Computed values

Within HSE06+D3(BJ), the (11-20) face of InGaZnO4 (IGZO) (R3m) (film 6.6 angstroms in thickness) is found to have a calculated minimum direct band gap of 3.309 eV. In experiments on bulk InGaZnO4 (R-3m), the band gap is 3.27 eV (powder, optical gap). The (11-20) face of Li2Si (R-3m) (film 4.3 angstroms in thickness) was studied in DFT (PBEsol), where its mean nearest-neighbor separation equals 2.451 Å, its z_max − z_min of the slab's atomic positions equals 2.389 Å and its shortest interatomic distance equals 2.266 Å.